First-principles data

At the HSE06@PBE level, SnPtS4 (space group C2/m) (+3% biaxial strain in the (001) plane) shows a calculated smallest direct gap of 1.851 eV. According to r2SCAN, cubic double perovskite Sr2CrMoO6 has a density of states within about 0.2 eV of the Fermi level of 0.225 states/eV per atom and a spin polarisation near the Fermi level of -100 %. At the PBE level, Ba3Mn4Pt4 (space group Cmcm) shows a volume of 24.2 Å³/atom. According to PBE+U, NiGaAlO4 (space group Imma) has a magnetic moment of 0.00 μB/atom. At the PET-OMat-S (machine-learned potential) level, In2BiBr (space group Imm2) (remark: doubtful: it relaxed to a cell whose proportions differ from the given one's by over 8%) shows a formation energy of -0.30 eV/atom. According to LDA, InGa3Se3S (space group P3m1) has an electron effective mass of 0.10 m_e. At the PBE level, a freestanding sheet of TaMoSe4 (+2.4% biaxial strain in its plane) shows a density of states within about 0.2 eV of the Fermi level of 0.518 states/eV per atom. At the PBEsol level, AlB3As4 (space group P-43m) shows a volume of 15.8 Å³/atom. At the CHGNet 0.3.0 (machine-learned potential) level, Li2BiNbSe6 (space group P4/m) (at 1 GPa) shows a volume of 26.6 Å³/atom. At the r2SCAN level, AgO (space group P42/mmc) (+1.5% biaxial strain in the (001) plane) shows a density of states within about 0.2 eV of the Fermi level of 0.421 states/eV per atom, a mean Fermi velocity of 3.700 10⁵ m/s, an energy relative to the unstrained cell of 1.946 meV/atom and a mean in-plane stress, positive in tension of 1.675 GPa. According to SevenNet-0+D3(BJ) (machine-learned potential), Sn2GeSiO8 (space group Pm) (-1.5% biaxial strain in the (001) plane) has a volume of 10.4 Å³/atom. According to TPSS, Ta2Nb4AsP5 (space group Cm) has a volume of 16.1 Å³/atom. According to rigid-ion Morse (force field), Sr2TiZrO6 (space group P4/mmm) has a volume of 13.3 Å³/atom. Experiment gives RbNbO3 (Amm2) a volume of 13.63 Å³/atom (300 K, diffraction). According to SevenNet-l3i5 (machine-learned potential), perovskite-type RbNbO3 (space group Amm2) has a volume of 14.5 Å³/atom. At the PBE level, K2TaNbO6 (space group Fm-3m) (-1.6% biaxial strain in the (001) plane) shows a volume of 12.7 Å³/atom. At the GFN1-xTB (tight binding) level, SiGe7 (space group Cm) (at 1 GPa) shows a density of states within about 0.2 eV of the Fermi level of 0.042 states/eV per atom. According to rev-vdW-DF2, Sn5Ge3O8 (space group Cm) (at 1.5 GPa) has a hole mass (harmonic mean over directions) of 1.848 m_e. At the PBEsol level, LuPtNiSi2 (space group I4mm) shows a volume of 15.5 Å³/atom. At the PBEsol level, CaHgFe4O8 (space group R3m) (remark: doubtful: it includes the strain energy of another functional's geometry) shows a formation energy of -1.30 eV/atom. Experimentally, PdCo (alloy, Fm-3m) has an ordered moment of 2 μB (for Co, neutron diffuse scattering). According to LDA, PdCo (space group R-3m) (remark: not the ground state) has a density of states within about 0.4 eV of the Fermi level of 1.540 states/eV per atom and a largest spin moment on one atom of 1.855 μB. At the WC level, TiTaAlC (space group P-6m2) shows a density of states within about 0.4 eV of the Fermi level of 0.353 states/eV per atom. According to HSEsol, KNiPS4 (space group P42/mnm) (+1% biaxial strain in the (001) plane) has a calculated smallest direct gap of 2.903 eV. As measured, AlN (P63mc) has a = 3.11, c = 4.979 Å (hexagonal) and a density of 3.26 g/cm³ (2H). According to PBE, wurtzite AlN (space group P63mc) has a lattice constant a of 3.132 Å, a lattice constant c of 5.024 Å, a density of 3.189 g/cm³, a mean distance to the nearest neighbour of 1.904 Å, a shortest distance from Al to its first shell of neighbours of 1.904 Å and a longest distance from Al to its first shell of neighbours of 1.916 Å. According to PBEsol, In2AlP3 (space group Cc) has a volume of 23.6 Å³/atom.